Computed values

PET-OMAD-S (machine-learned potential) run on In5AlAs2Sb4 (space group P3m1) finished: modulus of rigidity (Hill average) = 20.95 GPa, VRH-averaged elastic modulus E = 54.62 GPa, C11 = 76.46 GPa, C12 = 31.02 GPa, C13 = 28.95 GPa, C33 = 85.97 GPa
DFT-PBE run on CuAu-ordered GaAlAs2 (space group P-4m2) finished: modulus of rigidity (Hill average) = 40.21 GPa, VRH-averaged elastic modulus E = 99.79 GPa
PET-OMat-S (machine-learned potential) run on Cd6S3SeTe2 (space group P3m1) finished: modulus of rigidity (Hill average) = 15.26 GPa, VRH-averaged elastic modulus E = 40.97 GPa, C11 = 63.98 GPa, C12 = 34.33 GPa, C13 = 29.58 GPa, C33 = 74.86 GPa
EAM (force field) run on Fe3CoPtNi (space group P4mm) (remark: doubtful: it relaxed to a cell whose proportions differ from the given one's by over 8%) finished: modulus of rigidity (Hill average) = 68.58 GPa, VRH-averaged elastic modulus E = 184.1 GPa, C11 = 237.0 GPa, C12 = 183.2 GPa, C13 = 171.9 GPa, C33 = 222.4 GPa
MACE-MPA-0 (machine-learned potential) run on Cu4Mg4AsP3 (space group P-43m) finished: modulus of rigidity (Hill average) = 29.35 GPa, VRH-averaged elastic modulus E = 78.23 GPa, C11 = 106.4 GPa, C12 = 63.55 GPa, C44 = 36.24 GPa
PET-MAD-S 1.6 (machine-learned potential) run on Ta2WGe6 (space group C222) finished: modulus of rigidity (Hill average) = 111.8 GPa, VRH-averaged elastic modulus E = 268.9 GPa
SevenNet-0 (machine-learned potential) run on BSbO4 (space group I41/amd) finished: modulus of rigidity (Hill average) = 112.7 GPa, VRH-averaged elastic modulus E = 284.3 GPa, C11 = 370.4 GPa, C12 = 20.90 GPa, C13 = 145.4 GPa, C33 = 503.4 GPa
PET-OMat-S (machine-learned potential) run on ZrTa3C4 (space group Pmm2) finished: modulus of rigidity (Hill average) = 84.29 GPa, VRH-averaged elastic modulus E = 227.1 GPa
PET-OMat-S (machine-learned potential) run on TiWRuPt (space group P4mm) finished: modulus of rigidity (Hill average) = 59.64 GPa, VRH-averaged elastic modulus E = 163.3 GPa, C11 = 257.9 GPa, C12 = 212.8 GPa, C13 = 180.9 GPa, C33 = 229.3 GPa
Stillinger-Weber (force field) run on Cd2Zn2S3Se (space group P3m1) finished: modulus of rigidity (Hill average) = 34.70 GPa, VRH-averaged elastic modulus E = 90.45 GPa, C11 = 128.3 GPa, C12 = 52.01 GPa, C13 = 49.75 GPa, C33 = 129.9 GPa
DFT-r2SCAN run on ZnScAlO4 (space group Imma), lattice parameters set to ZnGaAlO4 values finished: modulus of rigidity (Hill average) = 90.31 GPa, VRH-averaged elastic modulus E = 241.6 GPa, Poisson's ratio (Voigt–Reuss–Hill average) = 0.337, longitudinal acoustic velocity (polycrystalline average) = 8.720 km/s, S-wave velocity of the polycrystalline material = 4.319 km/s
DFT (LDA) run on B1 PbSe finished: modulus of rigidity (Hill average) = 31.90 GPa, VRH-averaged elastic modulus E = 80.83 GPa, C11 = 153.0 GPa, C12 = 10.23 GPa, C44 = 17.33 GPa, Poisson's ratio (Voigt–Reuss–Hill average) = 0.267; vs expt.: shear modulus = 26.2 GPa (isotropic average of measured elastic constants), Young's modulus = 64.3 GPa (polycrystal, resonant ultrasound spectroscopy), C11 = 124 GPa (300 K), C12 = 19 GPa (cubic), C44 = 15.9 GPa (rock salt, 298 K), Poisson's ratio = 0.27 (polycrystal)
PET-OMat-S (machine-learned potential) run on NaFeS2O8 (space group C2/m) finished: modulus of rigidity (Hill average) = 27.05 GPa, VRH-averaged elastic modulus E = 65.56 GPa, Poisson's ratio (Voigt–Reuss–Hill average) = 0.212, longitudinal acoustic velocity (polycrystalline average) = 5.075 km/s, S-wave velocity of the polycrystalline material = 3.069 km/s, ΘD (elastic) = 429.0 K
MACE-MPA-0+D3(BJ) (machine-learned potential) run on Cd4Zn4STe7 (space group Cm) finished: modulus of rigidity (Hill average) = 15.23 GPa, VRH-averaged elastic modulus E = 41.06 GPa
SevenNet-l3i5 (machine-learned potential) run on Sr2SeSO2 (space group R3m) finished: modulus of rigidity (Hill average) = 18.99 GPa, VRH-averaged elastic modulus E = 49.16 GPa, C11 = 70.31 GPa, C12 = 31.75 GPa, C13 = 22.80 GPa, C33 = 64.52 GPa
PET-OMat-S (machine-learned potential) run on Co3PdGe4 (space group Pm) finished: modulus of rigidity (Hill average) = 57.25 GPa, VRH-averaged elastic modulus E = 151.7 GPa, Poisson's ratio (Voigt–Reuss–Hill average) = 0.325, longitudinal acoustic velocity (polycrystalline average) = 5.114 km/s, S-wave velocity of the polycrystalline material = 2.603 km/s, ΘD (elastic) = 359.5 K
PET-OMat-S (machine-learned potential) run on B2NP (space group P3m1) finished: modulus of rigidity (Hill average) = 179.6 GPa, VRH-averaged elastic modulus E = 419.3 GPa, C11 = 426.5 GPa, C12 = 76.82 GPa, C13 = 75.83 GPa, C33 = 602.1 GPa
MACE-MPA-0 (machine-learned potential) run on Al3Ag (space group Pm-3m) finished: modulus of rigidity (Hill average) = 11.09 GPa, VRH-averaged elastic modulus E = 31.77 GPa, C11 = 112.0 GPa, C12 = 61.61 GPa, C44 = 5.93 GPa, Poisson's ratio (Voigt–Reuss–Hill average) = 0.432
PET-OMat-S (machine-learned potential) run on Ti4NiCu3Al4 (space group Pm) finished: modulus of rigidity (Hill average) = 71.15 GPa, VRH-averaged elastic modulus E = 178.1 GPa, Poisson's ratio (Voigt–Reuss–Hill average) = 0.252, longitudinal acoustic velocity (polycrystalline average) = 6.410 km/s, S-wave velocity of the polycrystalline material = 3.692 km/s, ΘD (elastic) = 500.0 K
PET-OMat-S (machine-learned potential) run on InGa3As2Sb2 (space group Amm2) finished: modulus of rigidity (Hill average) = 27.94 GPa, VRH-averaged elastic modulus E = 70.11 GPa, Poisson's ratio (Voigt–Reuss–Hill average) = 0.255, empirical Vickers hardness estimate = 4.219 GPa, longitudinal acoustic velocity (polycrystalline average) = 4.024 km/s, S-wave velocity of the polycrystalline material = 2.308 km/s
PET-OMAD-S (machine-learned potential) run on L12 Pt3Zn, lattice parameters set to Pt3Ag values finished: modulus of rigidity (Hill average) = 55.17 GPa, VRH-averaged elastic modulus E = 150.1 GPa, C11 = 227.8 GPa, C12 = 155.0 GPa, C44 = 72.88 GPa, Poisson's ratio (Voigt–Reuss–Hill average) = 0.360
DFT-PBEsol run on β-HgS (space group F-43m) finished: modulus of rigidity (Hill average) = 15.21 GPa, VRH-averaged elastic modulus E = 42.09 GPa, C11 = 70.44 GPa, C12 = 55.01 GPa, C44 = 23.91 GPa, Poisson's ratio (Voigt–Reuss–Hill average) = 0.383; vs expt.: C11 = 81.3 GPa (β, 300 K), C12 = 62.2 GPa (β, 300 K), C44 = 26.4 GPa (β, 300 K)
MACE-MPA-0 (machine-learned potential) run on ZrGeN2 (space group P4/mmm) finished: modulus of rigidity (Hill average) = 48.85 GPa, VRH-averaged elastic modulus E = 132.3 GPa, C11 = 302.8 GPa, C12 = 95.86 GPa, C13 = 86.15 GPa, C33 = 232.6 GPa
PET-OMat-S (machine-learned potential) run on ThGa (space group Cmcm), lattice parameters set to ThAl values finished: modulus of rigidity (Hill average) = 33.72 GPa, VRH-averaged elastic modulus E = 86.52 GPa, Poisson's ratio (Voigt–Reuss–Hill average) = 0.283, longitudinal acoustic velocity (polycrystalline average) = 3.449 km/s, S-wave velocity of the polycrystalline material = 1.898 km/s, ΘD (elastic) = 210.6 K